USbAs (P4/nmm) | PBEsol+SOC (remark: doubtful) | near-Fermi-level density of states (DOS, window half-width ≈ 0.2 eV): 1.812 states/eV per atom | maximum local spin moment: 1.024 Bohr magnetons | largest magnitude of the atomic orbital moment μL: 1.861 Bohr magnetons
CeRuCo (Imma) | GGA-PBEsol | near-Fermi-level density of states (DOS, window half-width ≈ 0.2 eV): 1.493 states/eV per atom | electron spin polarization in an energy window around EF: -30.63 % | maximum local spin moment: 0.784 Bohr magnetons
HfZr2CoNi2Al3 (Amm2), +1% biaxial strain in the (001) plane | GGA-PBEsol | near-Fermi-level density of states (DOS, window half-width ≈ 0.2 eV): 0.705 states/eV per atom | energy relative to the unstrained structure: 2.126 meV/atom | ⟨σ∥⟩ (tension positive): 2.220 GPa
ordered Mn2CoSn0.5Si0.5 (P-4m2, no. 115), on the lattice of Mn4Co2SiGe | r²SCAN (remark: doubtful) | near-Fermi-level density of states (DOS, window half-width ≈ 0.2 eV): 0.426 states/eV per atom | electron spin polarization in an energy window around EF: 99.95 % | maximum local spin moment: 3.185 Bohr magnetons
Ti2YN3 (I4/mmm, no. 139), +1% biaxial strain in the (001) plane | GGA-PBEsol (remark: doubtful: the average over energy may be far from the value at the Fermi level itself, and can even change the other way) | near-Fermi-level density of states (DOS, window half-width ≈ 0.2 eV): 0.404 states/eV per atom
ordered Sr0.2Ca0.8Ag (P4/mmm, no. 123), +1% biaxial strain in the (001) plane, other dimensions held | r²SCAN (remark: doubtful) | near-Fermi-level density of states (DOS, window half-width ≈ 0.2 eV): 0.684 states/eV per atom
Cu2UP2 (P-3m1, no. 164) | HISS | near-Fermi-level density of states (DOS, window half-width ≈ 0.2 eV): 0.045 states/eV per atom | electron spin polarization in an energy window around EF: 93.17 % | maximum local spin moment: 1.833 Bohr magnetons; vs experiment: ordered moment 2 μB (for U)
Ti4Ag (R-3m, no. 166), on the lattice of AgAl4 | r²SCAN | near-Fermi-level density of states (DOS, window half-width ≈ 0.2 eV): 1.163 states/eV per atom
NdKO2 (R-3m, no. 166), +1.5% biaxial strain in the (10-10) plane | GGA-PBEsol | near-Fermi-level density of states (DOS, window half-width ≈ 0.2 eV): 1.129 states/eV per atom | Fermi-surface average of vF: 0.857 10⁵ m/s | electron spin polarization in an energy window around EF: 100 % | maximum local spin moment: 2.843 Bohr magnetons | energy relative to the unstrained structure: 3.200 meV/atom | ⟨σ∥⟩ (tension positive): 2.198 GPa
Sr2Pd3ZnGe4 (P-4m2), -0.5% uniaxial strain along [001] | GGA-PBEsol | near-Fermi-level density of states (DOS, window half-width ≈ 0.2 eV): 0.441 states/eV per atom | energy relative to the unstrained structure: 0.038 meV/atom | longitudinal stress in uniaxial tension (+) or compression (−): -0.340 GPa
SrPbZnSb2 (Cmc21) | TPSS | near-Fermi-level density of states (DOS, window half-width ≈ 0.2 eV): 0.067 states/eV per atom
AlPtLaO6 (P312, no. 149), -2% biaxial strain in the (10-10) plane | GGA-PBEsol | near-Fermi-level density of states (DOS, window half-width ≈ 0.2 eV): 0.857 states/eV per atom | energy relative to the unstrained structure: 6.823 meV/atom | ⟨σ∥⟩ (tension positive): -4.135 GPa
Al2V3C2N3 (R3m, no. 160) | GGA-PBEsol | near-Fermi-level density of states (DOS, window half-width ≈ 0.2 eV): 0.376 states/eV per atom
PbIr2Ca2 (Immm, no. 71), on the lattice of Ca2Ir2Al | GGA-PBEsol | near-Fermi-level density of states (DOS, window half-width ≈ 0.2 eV): 0.442 states/eV per atom
InTi2N (P63/mmc, no. 194), -0.8% biaxial strain in the (10-10) plane | r²SCAN | near-Fermi-level density of states (DOS, window half-width ≈ 0.2 eV): 0.534 states/eV per atom | energy relative to the unstrained structure: 1.934 meV/atom | ⟨σ∥⟩ (tension positive): -2.571 GPa
SnPt6Cr (P4/mmm, no. 123), on the lattice of CrRh6Sn | LDA | near-Fermi-level density of states (DOS, window half-width ≈ 0.2 eV): 0.934 states/eV per atom | electron spin polarization in an energy window around EF: 60.86 % | maximum local spin moment: 2.260 Bohr magnetons